| crystal | symmetry | case | method | remark | result | measured |
|---|---|---|---|---|---|---|
| Ti6Ge | Cmcm | - | DFT-r2SCAN | - | largest local moment 0.63 μ_B; saturation magnetisation μ_0M_s 0.01 T; absolute DOS spin polarization at E$_F$ 10 % | - |
| Au$_3$KTe$_2$ | P$\bar{3}$m1 | - | r2SCAN+rVV10 | - | volume per atom 31.2 Å3/atom | - |
| ZrSeS$_2$ | P2$_1$/m | - | r2SCAN+rVV10 | - | ρ 4.37 g cm⁻³; signed distance to the hull of all other phases (positive above) 54 meV/atom; crystal binding energy relative to isolated atoms 5.04 eV per atom | - |
| Pr$_5$As$_2$O$_{10}$Cl | C2/m | - | DFT-HSE06 | 4f levels left out | theoretical min. direct gap 4.52 eV | - |
| ScMo3Mn8Al6C6 | Cm | - | DFT-r2SCAN | - | bulk modulus K 113 GPa | - |
| Sr2CaY2Fe2Nb2As2N6S | I4/mmm | double counting: fixed, bands: r2scan, kelvin: 600 | r2SCAN+DMFT at 600 K with a fixed double counting, paramagnetic | - | DMFT bandgap E$_g$ in the PM phase 0.0 eV; maximum single-axis long-lived local moment of the paramagnetic phase from DMFT 0.94 μ_B; maximum instantaneous local moment along a single axis (DMFT) 2.07 μ_B | - |
| WMg$_2$Se$_5$ | Pc | - | r2SCAN+rVV10 | - | ΔH$_f$ -0.90 eV per atom | - |
| VAl$_3$O$_7$ (010) surface | C2 | - | DFT-r2SCAN | may be polar | surface energy σ 1.26 J m⁻² | - |
| Al$_4$In$_2$Mn$_3$Te$_7$Se$_5$ | Pmm2 | - | r2SCAN+rVV10 | - | ΔH$_f$ -0.66 eV per atom | - |
| GaGeCO$_6$ | P2$_1$/c | - | r2SCAN+rVV10 | - | volume per atom 13.1 Å3/atom | - |
| TaGaC | P3m1 | - | DFT-r2SCAN | - | volume per atom 13.3 Å3/atom | - |
| ZrBaS$_3$ | Cmcm | - | G0W0 with spin-orbit coupling | - | theoretical VBM–CBM gap 1.72 eV | ZrBaS3 (Pnma): band gap = 1.92 eV (single crystal, 295 K, band-to-band photoluminescence) |
| CrMgO$_4$ | Cmcm | - | DFT-r2SCAN | - | ρ 3.23 g cm⁻³; signed distance to the hull of all other phases (positive above) -81 meV/atom; crystal binding energy relative to isolated atoms 5.02 eV per atom | - |
| Rb$_3$SeS$_2$ | P$\bar{6}$2m | - | DFT-HSE06 | - | theoretical min. direct gap 2.36 eV; theoretical electronic band gap E$_g$ with SOC included 2.02 eV | - |
| RuAuF$_7$ | P$\bar{1}$ | - | r2SCAN+rVV10 | - | ΔH$_f$ -1.56 eV per atom | - |
| NiMn$_2$CrTiZr | Cm | - | DFT-r2SCAN | - | volume per atom 14.9 Å3/atom | - |